Simulation summary

* La2CuBi4 (P-4m2): r²SCAN ⟨ε_2^inter⟩ (λ = 800–2500 nm) 19.8, mean absorption cross section per unit volume of a small sphere in water at wavelengths from 700 to 1350 nm 8.1 μm² per μm³, mean absorption cross section per unit volume of a small sphere in water at wavelengths from 400 to 700 nm 15.4 μm² per μm³
* InAsTe3 (P21/c): r²SCAN mean atomic volume 36.8 Å3/atom
* NiTi2O5 (Cmcm): r²SCAN+DMFT at 600 K with no U on the anions DMFT absorption onset (α = 5 μm⁻¹) in the insulating state 2.9 eV, solar-weighted absorptance of the 200-nm-thick insulator film from dynamical mean-field theory 11 %, α(633 nm) from DMFT 0.0 per μm, DMFT reflectance at 633 nm 17 %, energy gap of the paramagnetic state in the DFT+DMFT calculation of optical properties 2.5 eV
* ordered AgIn0.5Al0.5O2 (P-3m1): r²SCAN κ_L along a at 300 K (BTE, r2SCAN) 14.37 W m-1 K-1, BTE-calculated b-direction phonon thermal conductivity κ_ph at 300 K in r2SCAN 14.37 W m-1 K-1, κ_L along c at 300 K (r2SCAN-BTE) 18.13 W m-1 K-1, Λ_50 at 300 K (phonon BTE, r2SCAN) 42.2 nm, lattice contribution to the thermal conductivity at 300 K (directional average, single isotope per element, r2SCAN + BTE) 15.73 W m-1 K-1, four-phonon scattering rate of heat-carrying phonons normalized to their total rate at 300 K (Boltzmann equation, r2SCAN functional) 12.4 %
* chalcopyrite CuGaS2 (I-42d): r²SCAN phonon thermal conductivity κ_ph in the direction where it is highest, from the Boltzmann equation with r2SCAN at 300 K 12.00 W m-1 K-1
* Ca4NdO(BO3)3 (Cm): r²SCAN+rVV10 mean atomic volume 12.6 Å3/atom
* Sn2Te3 (R-3m): r²SCAN+rVV10, for the best-conducting or the mean polarisation (remark: above a zero of ε1 at 1.11 eV that is too damped to count) first plasmon energy E_p (best-conducting or mean polarisation) 15.64 eV
* BeCdSn2As4 (I-42m), temperature: 300, mass of: Sn, mass: 207.2: Boltzmann equation in r²SCAN+rVV10, with Sn's mass set to 207.2 κ_l,avg (300 K, BTE, r2SCAN, mass of one element modified) 13.38 W m-1 K-1, phonon thermal conductivity κ_ph in the highest-κ direction at 300 K, from the Boltzmann equation with r2SCAN and a modified mass for one element 14.33 W m-1 K-1, lattice thermal conductivity along the least conductive direction at 300 K (BTE, r2SCAN, one element's atomic mass modified) 11.47 W m-1 K-1, lattice thermal conductivity anisotropy κ_max/κ_min at 300 K with one element's mass changed (BTE, r2SCAN) 1.25, κ_lat (avg., isotopically pure, 300 K, r2SCAN-BTE, mass of one element modified) 14.36 W m-1 K-1, r²SCAN BTE mode-averaged phonon linewidth normalized by frequency at 300 K with mass substitution on one element 0.54 %
* InSiS3 (P1): r²SCAN+rVV10 formation enthalpy -0.71 eV/atom
* Ti5SiSb2 (I4/mcm): r²SCAN mean atomic volume 17.3 Å3/atom
* Ag2ZrTe3 (C2/m): HSE lattice thermal conductivity along the most conductive direction at 300 K from the Boltzmann transport equation with HSE06 1.05 W m-1 K-1
* (10-11) Sb2AsTe surface (R-3m): r²SCAN+rVV10 (remark: perhaps lowered by a distortion) surface energy γ 0.27 J m⁻²
* cubic BaZrO3 (Pm-3m): B3LYP theoretical smallest direct gap 5.30 eV, theoretical E_g (with SOC) 4.99 eV, mass density 6.06 g/cm3, signed distance to the hull of all other phases (positive above) -46 meV atom⁻¹ [measured: smallest direct gap 4.86 eV (cubic perovskite, UV-visible transmittance), band gap 5.3 eV (cubic perovskite), density 6.26 g/cm³ (cubic, theoretical (X-ray) density)]
* GdCo3B2 (P6/mmm): r²SCAN (remark: the magnetic order is undecided) maximum local magnetic moment 7.05 μB, μ_0M 0.00 T, abs((N_↑ − N_↓)/(N_↑ + N_↓)) at E_F 0.00 % [measured: saturation moment per atom 1.15 μB]
* Cu2GaAlS4 (I-4): r²SCAN theoretical E_g 1.71 eV
* Ca3Au2Bi2 (Immm): r²SCAN+rVV10 mean atomic volume 28.1 Å3/atom
* Ba3(CO3)Cl4 (Pnma): r²SCAN modulus of rigidity (G) 16 GPa, Young's modulus E 41 GPa
* L21 ScCu2In: r²SCAN+rVV10 ⟨ε_2^inter⟩ (λ = 800–2500 nm) 17.9, mean absorption cross section per unit volume of a small sphere in water at wavelengths from 700 to 1350 nm 6.3 μm² per μm³, mean absorption cross section per unit volume of a small sphere in water at wavelengths from 400 to 700 nm 18.0 μm² per μm³
* Sc2Cu5Zn2Ga (R-3m), without spin polarization: r²SCAN formation enthalpy -0.26 eV/atom
* 4Ha-NbSe2: r²SCAN+rVV10 (remark: the magnetic order is undecided) maximum local magnetic moment 0.55 μB, μ_0M 0.15 T, abs((N_↑ − N_↓)/(N_↑ + N_↓)) at E_F 64 %, energy by which FM order is favored over the best competing order 2 meV per magnetic atom
* cubic perovskite BaSiO3 (Pm-3m): HSE theoretical smallest direct gap 3.15 eV
* Sn2Te5 (C2/m): r²SCAN modulus of rigidity (G) 8 GPa, Young's modulus E 22 GPa
* Gd2W4O15 (P-1): r²SCAN+U+rVV10 formation enthalpy -2.59 eV/atom
* Y2In2S (R-3m): r²SCAN K_0 59 GPa